First-principles data

zinc-blende mercury telluride was studied in r2SCAN, where its E_f equals -0.20 eV atom⁻¹. When it is measured, the formation enthalpy is -33.9 kJ/mol (298 K).
CaGeN2 (I-42d) was studied in r²SCAN with independent particles and HSE06's gap, where its independent-particle electronic dielectric constant equals 4.91, its Abbe's number equals 26.4, its spread in the absorption edge across light polarizations equals 0.70 eV and its α at λ = 589 nm equals 0.00 per μm.
chalcopyrite copper aluminum disulfide (temperature: 300) was studied in Boltzmann equation in r²SCAN, where its κl,avg at T = 300 K (r²SCAN) equals 7 W m-1 K-1, its lattice contribution to the thermal conductivity along the least conducting axis at 300 K, calculated by solving the BTE with the r²SCAN functional equals 6.88 W m-1 K-1, its r2SCAN Boltzmann-transport lattice thermal conductivity anisotropy (highest/lowest direction) at 300 K equals 1.03, its average phonon broadening relative to mode frequency at 300 K from the BTE with the r2SCAN functional equals 2.4 % and its wave-like tunneling fraction of the lattice thermal conductivity at 300 K from the Boltzmann transport equation with r2SCAN equals 2 %.
NiCr2Se2S2 (C2/m) was studied in HSE06, where its calculated minimum vertical gap between the valence and conduction bands equals 1.73 eV.
tantalum oxytribromide (Immm) was studied in HSE06+D3, where its E_f equals -1.51 eV atom⁻¹.
Within r2SCAN, ThSbTe (P4/nmm) is found to have a volume per atom of 30.3 A^3/atom.
PtRbAs (P213) was studied in r2SCAN, where its total magnetic moment per atom equals 0.00 μB per atom.
Within r2SCAN, LiPtAuIn4 (P4/mmm) is found to have a volume per atom of 20.1 A^3/atom.
Within r²SCAN+rVV10, NaSr4TlN2 (R-3m) is found to have a maximum magnetic moment on an individual atom of 0.24 μB, a saturation magnetic polarisation Js of 0.00 T, an absolute spin polarisation at the Fermi level of 0.0 % and an energy of the lowest non-ferromagnetic order relative to the ferromagnetic state of -41 meV per magnetic atom.
Within HSE06, AlYSeO6 (P312) is found to have a calculated minimum vertical gap between the valence and conduction bands of 5.27 eV.
Within r²SCAN+rVV10, at 0 K, by one route, Na2Hf(OH)6 (R-3) is found to have a Psp of 0.0 μC/cm².
Rh2BaSi2 (I4/mmm) was studied in phonons alone in PBEsol, at 300 K, where its electronic mean free path ℓ at T = 300 K equals 15.2 nm.
Within r2SCAN, LuTlRb2F6 (Fm-3m) (remark: without LO-TO splitting) is found to have a highest phonon wavenumber at q = 0 (without LO–TO splitting) of 516 cm-1.
Within HSE06+D3, wurtzite indium phosphide (P63mc) is found to have an E_f of -0.29 eV atom⁻¹. Measurements on InP (F-43m) find a formation enthalpy of -75 kJ/mol (298 K, thermochemical tables).
cotunnite hafnium oxide was studied in r2SCAN, where its static dielectric constant κ equals 26.3. As measured, HfO2 (phase not stated) has a static permittivity of 25 (gate dielectric).
TiNd2S5 (Pbam) was studied in r2SCAN (remark: 4f moments left out), where its total magnetic moment per atom equals 0.00 μB per atom.
Within DD-r²SCANH with spin-orbit coupling, SrCaTe2O6 (P21/c) is found to have a calculated band gap of 5.87 eV.
Within r2SCAN, BaAu2H (Imm2) is found to have an E_f of -0.62 eV atom⁻¹.
Li2RhGa (F-43m) was studied in PBEsol, where its phonon-limited electrical resistivity at 300 K in the lowest-resistivity direction equals 7.90 μΩ·cm, its resistivity anisotropy ρ_max/ρ_min equals 1.00, its phonon contribution to the electrical resistivity at 77 K (Ziman formula) equals 1.24 μΩ·cm, its temperature coefficient of the phonon-limited resistivity at 300 K equals 0.38 % per K, its Drude scattering time τ at 300 K equals 14.4 fs and its Drude plasma frequency ωp from PBEsol equals 6.56 eV.
Ga2ScAsO6 (P-3) was studied in r²SCAN+D4, where its E_f equals -2.31 eV atom⁻¹.
Within a calculation of effective masses (r²SCAN on HSE06's structure, without spin-orbit coupling), alpha-lithium oxide is found to have an average hole effective mass of 2.18 m_e, an electron density-of-states effective mass of 1.12 m_e, a minimum directional electron effective mass of 0.52 m_e, a maximum directional electron effective mass of 0.52 m_e, a splitting between the lowest and next conduction bands at the conduction band minimum of 5.00 eV and a valence-band DOS effective mass of 7.13 m_e.
RbSeO2F (Cm) was studied in at 0 K, r²SCAN, where its largest linear electro-optic coefficient at constant strain equals 17.77 pm/V, its largest product of refractive index cubed and clamped Pockels coefficient equals 82.7 pm/V and its constant-strain n³r normalised by the permittivity along the field for the most favourable direction equals 8.34 pm/V.
CaCu4P2 (P42/mnm) was studied in r2SCAN, where its total magnetic moment per atom equals 0.00 μB per atom.
PdZrCl6 (C2/m) was studied in HSE06+D3, where its calculated band gap equals 2.81 eV.